DFT results

crystal, space group, case, method, remark, result, measured
WNbRuCu, P2/m, -, HSE06, -, volume 14.6 Å³ per atom, -
IrRhIn2, "P4/mmm, tetragonal", -, r²SCAN, -, volume 16.6 Å³ per atom, -
V4SnB2Se, P-6m2, -, PBEsol, -, elastic constant C33 285.4 GPa; elastic constant C44 142.8 GPa; Poisson's ratio (Hill average) 0.241; longitudinal speed of sound in a polycrystal 6.740 km/s; transverse speed of sound in a polycrystal 3.936 km/s; elastic Debye temperature 553.9 K, -
Ti3Zn2Si, "P4/mmm, tetragonal", -, PET-OMat-S (machine-learned potential), -, volume 15.1 Å³ per atom, -
InBN2, P-4m2, +1.5% biaxial strain in the (110) plane, HSE06, -, calculated smallest direct gap 1.782 eV, -
Hf2CrN, "Immm, orthorhombic", -, HSE06, doubtful: it relaxed to a cell whose proportions differ from the given one's by over 8%, density of states within about 0.2 eV of the Fermi level 0.429 states/eV per atom; spin polarisation near the Fermi level 26.09 %; largest spin moment on one atom 2.629 μB, -
Cd2HgBe2S5, "R3m, rhombohedral", -, HSE06, -, calculated smallest direct gap 2.006 eV, -
CuNCO, Cmcm, -, HSE06+D3, -, volume 13.2 Å³ per atom, -
YGaN2, "P2/m, monoclinic", -, r2SCAN+D3(BJ)-ATM, -, mean electronic relative permittivity 8.639; long-wavelength refractive index (mean over directions) 2.939, -
ThCdNAs, "R-3m, rhombohedral", -, TASK, -, hole mass (harmonic mean over directions) 0.495 m_e, -
magnesium oxide, "P3m1, trigonal", -, r²SCAN, -, volume 11.9 Å³ per atom, MgO (Fm-3m): volume = 9.34 Å³/atom (diffraction)
Y3AgZn3Si2, "P-62m, hexagonal", -, SCAN+rVV10, doubtful: it includes the strain energy of another functional's geometry, formation energy -0.65 eV per atom, -
half-Heusler HfPtGe, "F-43m, cubic", -, TASK, -, electron effective mass 0.97 electron masses, -
BaCaPdCd, "R3m, rhombohedral", -, MACE-MPA-0 (machine-learned potential), -, volume 32.7 Å³ per atom, -
V6Pd2CuAu, "Amm2, orthorhombic", -3% uniaxial deformation along [001], vdW-DF3-opt2, -, "density of states within about 0.2 eV of the Fermi level 0.867 states/eV per atom; energy relative to the unstrained cell 3.123 meV/atom; uniaxial stress, positive in tension -2.618 GPa", -
BaCa2O3, "Immm, orthorhombic", -, Hartree-Fock+SOC, without LO-TO splitting, highest zone-center phonon 415 cm⁻¹, -
Mo4ZnAlC2, "P-6m2, hexagonal", -, PBEsol, -, lowest optical phonon at the zone centre (negative if imaginary) 76.90 cm⁻¹; resistivity from phonons at 300 K (in the basal plane) 13.29 μΩ cm; resistivity from phonons at 300 K (along c) 57.12 μΩ cm; electron-phonon coupling constant λ 0.343; electrons' mean free path at 300 K 7.000 nm, -
MgZrCuZn, "F-43m, cubic", -, vdW-DF3-opt1, -, formation energy -0.23 eV per atom, -
Nb4InB2P, "P-6m2, hexagonal", -, PBEsol, doubtful, resistivity from phonons at 300 K (in the basal plane) 39.95 μΩ cm; resistivity from phonons at 300 K (along c) 33.89 μΩ cm; electron-phonon coupling constant λ 0.176; electrons' mean free path at 300 K 15.55 nm, -
EuAg3Ga, I4mm, -, PBEsol, without LO-TO splitting, highest zone-center phonon 203 cm⁻¹, -
Fe2CuAl3, P4/mmm, -0.75% uniaxial strain along [110], PET-OMat-S (machine-learned potential), -, "energy relative to the unstrained cell 0.519 meV/atom; uniaxial stress, positive in tension -1.780 GPa", -
In2Al3PAs4, I-4m2, at 8 GPa, PBEsol+D3(BJ), -, volume 21.6 Å³ per atom, -
HfRh3B, "Pm-3m, cubic", -, PBEsol, -, calculated band gap 0.00 eV, -
TiMoCo6, "P4/mmm, tetragonal", -, PBEsol+SOC, -, density of states within about 0.2 eV of the Fermi level 0.960 states/eV per atom, -